manganese cobalt germanide (MnCo₂Ge) in Fm-3m, No. 225, +3% biaxial strain in the (001) plane, other dimensions held by HSE06 => total magnetic moment per atom 1.58 Bohr magnetons per atom [measured: unstrained MnCo2Ge (Fm-3m): saturation moment per atom = 1.27 μB (low temperature compared to Tc, SQUID magnetometry)]
calcium titanium oxide (Ca₂TiO₄) in P4₁22, No. 91, +0.5% uniaxial strain along [001] by HSE06 => lattice parameter a 6.553 Å, c-axis lattice parameter 8.846 Å, calculated density 3.357 g/cm^3, mean nearest-neighbour distance 2.036 Å, shortest Ca–X distance (X in the first shell) 2.228 Å, maximum distance from Ca to its first-shell neighbors 2.367 Å
C₅H₈BrIN₂OS in P-1, No. 2 by SevenNet-l3i5+D3(BJ) (machine-learned potential) => VRH shear modulus G 5.03 GPa, VRH-averaged elastic modulus E 13.31 GPa, ν_VRH 0.324
MnV2O2F8 in C2/m, at 1 GPa by r2SCANh => maximum site-projected spin moment 4.553 Bohr magnetons
TiGeO4 in I-4m2 by G0W0+BSE => binding energy of the lowest Q = 0 exciton 0.550 eV, optical gap (lowest bright exciton) 4.052 eV, refractive index at 589 nm including excitonic effects 2.211
Mn-Ni compound MnNi₃ in Pmmn, No. 59 by MEAM (force field) => cell volume per atom 11.3 A^3/atom [measured: MnNi3 (Pm-3m): volume = 11.60 Å³/atom (diffraction)]
PdPt2NiGe2 in P3m1, at 3 GPa by LDA => theoretical band gap 0.00 eV
Se1 Sn1 Te1, ultrathin sheet, +2% biaxial strain in its plane by LDA => workfunction 5.54 eV
F3 H1 K4 in Pm-3m, No. 221 by PET-MAD-S 1.6 (machine-learned potential) => VRH shear modulus G 18.86 GPa, VRH-averaged elastic modulus E 46.48 GPa, elastic modulus C11 65.64 GPa, elastic modulus C12 10.62 GPa, elastic modulus C44 14.58 GPa, ν_VRH 0.233
AgNi2VS4 in P-42m, +2% biaxial strain in the (001) plane by r2SCAN => N(E) within ~0.2 eV of E_F 0.477 states/eV per atom, degree of spin polarisation around E_F -94.65 %, maximum site-projected spin moment 0.735 Bohr magnetons
lithium indium nickel fluoride (Li₂InNiF₈) in Cmmm, No. 65, at 6 GPa by HSE06 => maximum site-projected spin moment 0.890 Bohr magnetons
Ru2CuAl2Ga in I4/mmm by PBEsol => N(E) within ~0.4 eV of E_F 0.436 states/eV per atom
Bi1 Ge1 I6 Rb1 in P312, No. 149 by r2SCAN => theoretical E_g (direct) 2.720 eV
Fe-Cu compound FeCu₇ in Fm-3m, No. 225 by HISS (remark: not the ground state) => N(E) within ~0.2 eV of E_F 0.637 states/eV per atom, degree of spin polarisation around E_F -62.62 %, maximum site-projected spin moment 3.437 Bohr magnetons
Co5Al3 in P3m1 by r2SCAN (remark: doubtful) => lowest ω_opt(Γ) (< 0 if imaginary) 45.23 cm⁻¹
Hg4 S1 Se3 in P-1, No. 2 by rev-vdW-DF2 (remark: doubtful: the cells may differ in a second way, such as a distortion that only some of them made, so their differences needn't come from the stated change) => optical reflectance for 589 nm light 39.71 %